DFT results

TiBiMn₂O₆ (space group No. 146)
functional: WC
DOS within ~0.2 eV of EF: 0.414 states/eV per atom
spin polarization near EF: -99.99 %
maximum site-projected spin moment: 3.793 μB

CoVTe4 (space group Cmmm)
functional: TPSS
DOS within ~0.2 eV of EF: 0.919 states/eV per atom

YNbO4 (space group P-4m2)
functional: GW (G0W0 from PBE)
calculated Eg (direct): 3.273 eV
measured: YNbO4 (C2/c): optical gap 4.4 eV (at an unstated temperature, from Tauc plots of transmittance, on a single crystal)

HfC (space group No. 187)
functional: DFT-HSE06
calculated energy band gap: 0.00 eV

BaAl₂ZrO₆ (space group No. 155)
functional: SevenNet-l3i5 (machine-learned potential)
volume: 11.1 A^3/atom

Fe₂PtCo (space group No. 139)
functional: DFT-PBEsol
total magnetic moment per atom: 1.79 μB per atom

hexagonal La₂O₂S, -0.75% biaxial strain in the (0001) plane
functional: RPBE
volume: 20.4 A^3/atom
measured: unstrained La2O2S (P-3m1): volume 19.70 Å³/atom (diffraction)

ordered MgS₀.₂₅Se₀.₇₅ (space group No. 160)
functional: LDA+U
volume: 24.4 A^3/atom

ordered Mg₀.₂Zn₀.₈O (space group No. 119)
functional: DFT-r2SCAN
lattice parameter along the a axis: 3.228 Å
cell parameter along the c axis: 22.74 Å
ρ_calc: 5.127 g/cm^3
nearest-neighbor distance averaged over all atoms: 1.972 Å
shortest bond length from Zn to its first coordination sphere: 1.976 Å
d_max from Zn to its first coordination shell: 1.981 Å

baddeleyite-type TaNO, -2.4% uniaxial strain along [001]
functional: DFT-PBE
remark: without LO-TO splitting
highest optical phonon frequency at Γ: 819 cm⁻¹
measured: unstrained TaNO (P21/c): highest zone-centre phonon 835 cm⁻¹ (powder, Raman at ambient conditions)

LiCo₆B₄ (space group No. 187), on the lattice of LiCo6P4
functional: rSCAN
remark: doubtful: a control may not isolate what it is meant to, or may not be quite as described
total magnetic moment per atom: 0.52 μB per atom

Ni₆SbTe₂ (space group No. 107), +2% biaxial strain in the (110) plane
functional: DFT (LDA)
DOS within ~0.2 eV of EF: 0.683 states/eV per atom
strain energy Es: 6.032 meV atom⁻¹
⟨σ∥⟩ (tension positive): 3.467 GPa

SiSn (space group P63mc)
functional: DFT-r2SCAN
calculated Eg (direct): 0.449 eV

Zn₄SO₇ (space group No. 216)
functional: DFT (LDA)
DOS within ~0.4 eV of EF: 0.144 states/eV per atom
polycrystalline shear modulus in the Voigt-Reuss-Hill approximation: 35.02 GPa
Young's modulus (Voigt–Reuss–Hill average): 97.61 GPa
stiffness matrix element C11: 174.4 GPa
stiffness matrix element C12: 142.6 GPa
stiffness matrix element C44: 58.96 GPa

MgCuAl₄O₈ (space group No. 216)
functional: SevenNet-0 (machine-learned potential)
polycrystalline shear modulus in the Voigt-Reuss-Hill approximation: 72.36 GPa
Young's modulus (Voigt–Reuss–Hill average): 191.3 GPa
stiffness matrix element C11: 235.9 GPa
stiffness matrix element C12: 150.6 GPa
stiffness matrix element C44: 103.0 GPa

GeSi₂O₆ (space group No. 5), -1% biaxial strain in the (001) plane
functional: DFT-PBEsol
remark: doubtful
directional harmonic mean hole mass ⟨1/mh*⟩⁻¹: 3.484 m_0

Sr₂TiRuO₆ (space group No. 123)
functional: MACE-MPA-0 (machine-learned potential)
volume: 12.5 A^3/atom

PbSi₂C₃ (space group No. 186), -1.5% biaxial strain in the (11-20) plane
functional: DFT-PBEsol
strain energy Es: 7.537 meV atom⁻¹
⟨σ∥⟩ (tension positive): -6.324 GPa

NbW₂ReS₈ (space group No. 25)
functional: rev-vdW-DF2
d_max from Re to its first coordination shell: 2.404 Å

Rb₂MnTe₂ (space group No. 72), +1.5% shear strain between [001] and [100]
functional: DFT-PBEsol
total magnetic moment per atom: 1.00 μB per atom

InAlPSb (space group Pmm2)
functional: DFT-PBEsol
volume: 27.0 A^3/atom

ordered Si₀.₁₂₅Ge₀.₈₇₅ (space group No. 38), +2% uniaxial strain along [010]
functional: Tersoff (force field)
remark: without LO-TO splitting
highest optical phonon frequency at Γ: 413 cm⁻¹

rock-salt ScN (space group Fm-3m), -2% biaxial strain in the (001) plane
functional: DFT-PBE
volume: 11.1 A^3/atom
measured: unstrained ScN (Fm-3m): volume 10.94 Å³/atom (diffraction)

HfVO4 (space group Cmmm), -0.5% uniaxial strain along [001]
functional: DFT-PBE
lattice parameter along the a axis: 6.590 Å
unit-cell edge length b: 6.668 Å
cell parameter along the c axis: 3.105 Å
ρ_calc: 7.143 g/cm^3
nearest-neighbor distance averaged over all atoms: 1.970 Å
shortest bond length from Hf to its first coordination sphere: 2.067 Å

Nb₄TiN₅ (space group No. 139), +1% biaxial strain in the (100) plane, other dimensions held
functional: DFT-r2SCAN
nearest-neighbor distance averaged over all atoms: 2.162 Å
shortest bond length from N to its first coordination sphere: 2.065 Å
d_max from N to its first coordination shell: 2.310 Å

RuNiGe₂ (space group No. 123)
functional: DFT-PBE
DOS within ~0.2 eV of EF: 0.547 states/eV per atom
mean Fermi speed: 4.033 10⁵ m/s

ordered IrIn₁.₂₅Ga₀.₇₅ (space group No. 215)
functional: DFT-r2SCAN
calculated energy band gap: 0.00 eV

InN, +3% biaxial strain in the (0001) plane, other dimensions held
functional: GFN1-xTB (tight binding)
strain energy Es: 15.93 meV atom⁻¹
⟨σ∥⟩ (tension positive): 4.566 GPa

Ga₃AlN₂As₂ (space group No. 35), +1% biaxial strain in the (001) plane
functional: SCAN
calculated energy band gap: 0.00 eV

MgSnO₂ (space group No. 129)
functional: DFT-r2SCAN
energy relative to the ordered Imma structure: -24.79 meV atom⁻¹

HfMoO5 (space group I4mm)
functional: DFT-PBEsol
calculated energy band gap: 0.94 eV

Ba₂TiSnO₆ (space group No. 225)
functional: PBEsol+U
calculated Eg (direct): 2.904 eV